Sc3CuGe3 [C2/m], (113) surface
functional: DFT (r2SCAN)
electron work function: 4.18 eV

La4Ir3Ge [Pmm2]
functional: DFT (r2SCAN)
volume: 24.8 Å^3/atom

SmCu2Si2 [I4/mmm]
functional: anisotropic Eliashberg theory in r2SCAN
anisotropic Eliashberg Tc with the r2SCAN functional (incl. SOC correction, if any): 0.0 K

silver sulphite [P21/c]
functional: DFT (r2SCAN)
theoretical density: 5.59 g/cc
ΔE vs. competing phases: 97 meV per atom
cohesive energy: 3.66 eV/atom
experiment: density = 5.4 g/cm³

Sc5Al4 [P63/mcm]
functional: DFT (r2SCAN)
ΔH_f: -0.39 eV/atom

Y3GaS6 [Cmc21], (221) surface
functional: r2SCAN+rVV10
surface energy σ: 0.74 J/m2

Cr3Si-type Ti3Pt
functional: DFT (r2SCAN)
volume: 15.9 Å^3/atom
experiment: volume = 15.91 Å³/atom (diffraction)

KNdGeS4 [P21]
functional: at 0 K, r2SCAN+rVV10
largest linear electro-optic coefficient at constant strain: 3.11 pm/V
clamped Pockels figure of merit n³r maximised over direction: 32.8 pm/V
n³r^S/ε in the optimum orientation (ε ∥ applied field): 2.95 pm/V

ZrNi3Ge2 [C2/m]
functional: r2SCAN+rVV10
ΔH_f: -0.56 eV/atom

Dy3GaTe2 [Immm]
functional: hybrid DFT (HSE06)
remark: 4f levels left out
calculated band-gap energy: 0.00 eV

Ni6GaSi [P4/mmm]
functional: DFT (r2SCAN)
net magnetic moment μ: 0.16 μB per atom

Li3Nb3TeO12 [P1]
functional: DD-r2SCANH with spin-orbit coupling
DD-r²SCANH direct–fundamental gap difference E_g,dir − E_g: 0.24 eV

zinc(II) hydroxide [P212121]
functional: DFT (r2SCAN)
net magnetic moment μ: 0.00 μB per atom

germanium(IV) nitride [P31c]
functional: DFT (r2SCAN)
volume: 12.5 Å^3/atom

melilite-type Er2Be2GeO7
functional: DFT (r2SCAN)
bulk modulus: 171 GPa

ordered ZrSn0.5Si1.5 [Pmmn]
functional: the Boltzmann equation for a metal (r2SCAN, scaled by Ziman's formula, with PBEsol's spin-orbit correction)
r2SCAN Ziman electron-phonon resistivity at 77 K, SOC-corrected where applicable: 3.26 uOhm cm